First-principles data

wurtzite zinc telluride was studied in PBEsol (remark: doubtful: two programs disagree under PBEsol), where its lattice thermal conductivity along the c axis at 300 K equals 18.73 W/(m K). When ZnTe (F-43m) is measured, the thermal conductivity is 18 W/(m K) (300 K).
Within PBEsol, Mg3Zn4Te7 (R3m) (remark: doubtful) is found to have a lattice thermal conductivity along the c axis at 300 K of 5.591 W/(m K).
Within r2SCAN+D3(BJ), 1T-tin diselenide (P-3m1, #164) (+3% uniaxial strain along [11-20]) (remark: doubtful) is found to have a lattice thermal conductivity along the c axis at 300 K of 1.402 W/(m K). As measured, unstrained SnSe2 (P-3m1) has a thermal conductivity of 0.9 W/(m K) (single crystal, along c, 300 K, laser flash).
BaMgSbF (P4/nmm) was studied in r2SCAN (remark: doubtful), where its lattice thermal conductivity along the c axis at 300 K equals 2.624 W/(m K).
InGa2Al3As6 (P3m1, #156) was studied in r2SCAN (remark: doubtful), where its lattice thermal conductivity along the c axis at 300 K equals 15.03 W/(m K).
Within PBEsol, Ga2Al3N5 (R3m, #160) (remark: doubtful) is found to have a lattice thermal conductivity along the c axis at 300 K of 54.52 W/(m K).
Within r2SCAN, PbGeSi8 (R3m) (remark: doubtful; metallic, and in good metals electrons carry most of the heat; the lattice part leaves out scattering by electrons, so may be too high) is found to have a lattice thermal conductivity along the c axis at 300 K of 5.514 W/(m K).
AlB2N2P (I-4m2, #119) (at 10 GPa) was studied in r2SCAN (remark: doubtful), where its lattice thermal conductivity along the c axis at 300 K equals 75.78 W/(m K).
Al6PAs5 (P-4m2) was studied in PBEsol (remark: doubtful: two programs disagree under PBEsol), where its lattice thermal conductivity along the c axis at 300 K equals 31.83 W/(m K).
Within PBEsol, MgHfO3 (magnesium hafnate) (R3c, #161) (remark: doubtful) is found to have a lattice thermal conductivity along the c axis at 300 K of 12.27 W/(m K).
Within PBEsol, BeHg3S4 (I-42m, #121) (remark: doubtful) is found to have a lattice thermal conductivity along the c axis at 300 K of 0.995 W/(m K).
Mg2CdZnO4 (R3m, #160) was studied in r2SCAN (remark: doubtful), where its lattice thermal conductivity along the c axis at 300 K equals 3.724 W/(m K).
AuIn4AlTe8 (P-42m) was studied in PBEsol (remark: doubtful), where its lattice thermal conductivity along the c axis at 300 K equals 0.662 W/(m K).
Within r2SCAN+D3(BJ), AlSCl (R3m, #160) (remark: doubtful: two programs disagree under rev-vdW-DF2) is found to have a lattice thermal conductivity along the c axis at 300 K of 1.504 W/(m K).
Cd5SSe4 (R3m) was studied in PBEsol (remark: doubtful), where its lattice thermal conductivity along the c axis at 300 K equals 6.914 W/(m K).
Mg2ZnO3 (I4/mmm) was studied in r2SCAN (remark: doubtful), where its lattice thermal conductivity along the c axis at 300 K equals 14.36 W/(m K).
Zn2SSe (P-4m2, #115) was studied in r2SCAN (remark: doubtful: two programs disagree under PBEsol), where its lattice thermal conductivity along the c axis at 300 K equals 15.89 W/(m K).
Within PBEsol, AlBN2 (R3m) (remark: doubtful) is found to have a lattice thermal conductivity along the c axis at 300 K of 39.91 W/(m K).
HfZrN2O (I4mm, #107) (at 6 GPa) was studied in r2SCAN (remark: doubtful: two programs disagree under PBEsol), where its lattice thermal conductivity along the c axis at 300 K equals 6.855 W/(m K).
Ga2Al3P2Bi3 (R3m) was studied in PBEsol (remark: doubtful), where its lattice thermal conductivity along the c axis at 300 K equals 4.560 W/(m K).
Within rVV10, γ′-gallium selenide (remark: doubtful) is found to have a lattice thermal conductivity along the c axis at 300 K of 1.992 W/(m K). As measured, GaSe (P-6m2) has a thermal conductivity of 2 W/(m K) (single crystal, along c, 300 K, read from curves of Guseinov & Rasulov 1966).
Within r2SCAN, In5Ga2As3P4 (R3m, #160) (remark: doubtful) is found to have a lattice thermal conductivity along the c axis at 300 K of 15.52 W/(m K).
Within r2SCAN, Ga2Al5As5Bi2 (R3m, #160) (remark: doubtful; metallic, and in good metals electrons carry most of the heat; the lattice part leaves out scattering by electrons, so may be too high) is found to have a lattice thermal conductivity along the c axis at 300 K of 5.306 W/(m K).
Within r2SCAN+D3(BJ), GaS (gallium(II) sulfide) (R-3m, #166) (remark: doubtful) is found to have a lattice thermal conductivity along the c axis at 300 K of 2.341 W/(m K). Measurements on GaS (P63/mmc) find a thermal conductivity of 10 W/(m K) (single crystal, in the basal plane, 295 K, steady-state heat flow).
CsCdAs (P4/nmm, #129) was studied in PBEsol (remark: doubtful: two programs disagree under PBEsol), where its lattice thermal conductivity along the c axis at 300 K equals 0.606 W/(m K).
K2Zn2PAs (P-6m2) was studied in r2SCAN, where its lattice thermal conductivity along the c axis at 300 K equals 1.208 W/(m K).
Within r2SCAN, Ge3Si (P-3m1) (remark: doubtful: two programs disagree under PBEsol) is found to have a lattice thermal conductivity along the c axis at 300 K of 33.00 W/(m K).
Within r2SCAN, SrVNO2 (P4mm, #99) (remark: doubtful: two programs disagree under PBEsol) is found to have a lattice thermal conductivity along the c axis at 300 K of 4.488 W/(m K).
MgHgSe2 (I-42d, #122) was studied in r2SCAN (remark: doubtful), where its lattice thermal conductivity along the c axis at 300 K equals 0.948 W/(m K).
Within PBEsol, Ga2S2Te (I41md, #109) (remark: doubtful) is found to have a lattice thermal conductivity along the c axis at 300 K of 3.015 W/(m K).
Lu2SiO5 (LSO) (I41/amd, #141) was studied in PBEsol (remark: doubtful), where its lattice thermal conductivity along the c axis at 300 K equals 4.185 W/(m K). In the lab, Lu2SiO5 (monoclinic C, C2/c) shows a thermal conductivity of 5.3 W/(m K) (single crystal).
ilmenite-type ZnSiO3 (R-3) was studied in r2SCAN (remark: doubtful), where its lattice thermal conductivity along the c axis at 300 K equals 8.862 W/(m K).